DFT results

formula	space group	system	theory	remark	result	experimental value
MgHgS2 (magnesium mercury sulfide)	P3m1	-	rMS-RPBEl	-	reciprocal of the direction-averaged inverse hole effective mass 0.349 m_e	-
CaYCo	Cmcm	spins ferromagnetic	DFT (r2SCAN)	-	theoretical bandgap energy 0.00 eV	-
YPt2Sn2 intermetallic	I4/mmm	-	PET-OMat-S (machine-learned potential)	-	formation energy from the elements -0.63 eV atom⁻¹	-
LiVPtZn intermetallic	F-43m	-	DFT (LDA)	-	V/N 12.8 A^3/atom	-
MnFe2Al	P4/mmm	-	PET-OMat-S (machine-learned potential)	-	elastic stiffness coefficient c44 112.6 GPa; VRH Poisson's ratio 0.247	-
C2N2S	Cmce	on the lattice of C2N2Se	mTASK	-	reciprocal of the direction-averaged inverse hole effective mass 2.516 m_e	-
S	P3221	-	MACE-MPA-0+D3(BJ) (machine-learned potential)	-	V/N 25.7 A^3/atom	S (Fddd): volume = 25.52 Å³/atom (diffraction)
Hf2SnSiO8	Imm2	-	SevenNet-0+D3(BJ) (machine-learned potential)	without LO-TO splitting	highest-frequency Γ mode without LO–TO splitting 826 cm^-1	-
Mg2Zn3O5 (magnesium zinc oxide)	Imm2	-4.5% biaxial strain in the (001) plane	DFT (r2SCAN)	-	V/N 11.5 A^3/atom	-
Mn4CoPtNi4 intermetallic	P4/m	-	DFT-PBEsol	not the ground state	formation energy from the elements -0.03 eV atom⁻¹	-
GaAlPAs	P3m1	+3% biaxial strain in the (0001) plane, other dimensions held	GW (G₀W₀@PBE)	-	theoretical smallest direct gap 1.293 eV	-
TaNbInC (tantalum niobium indium carbide)	P-3m1	-	hybrid DFT (HSE06)	-	bulk modulus B 184 GPa	-
K2Li2HfS4 (potassium lithium hafnium sulfide)	C2/m	on the lattice of K2Li2HfSe4	DFT (r2SCAN)	-	Debye temperature from elastic constants 257.4 K	-
TaNb2Cu2Al7 intermetallic	Cm	-	hybrid DFT (HSE06)	doubtful: it includes the strain energy of another functional's geometry	formation energy from the elements -0.28 eV atom⁻¹	-
BiSbS4	P-1	-	HSE06+D3	-	V/N 24.2 A^3/atom	-
Hf3Pt2CoAl3 intermetallic	P-62m	-	hybrid DFT (HSE06)	-	V/N 16.7 A^3/atom	-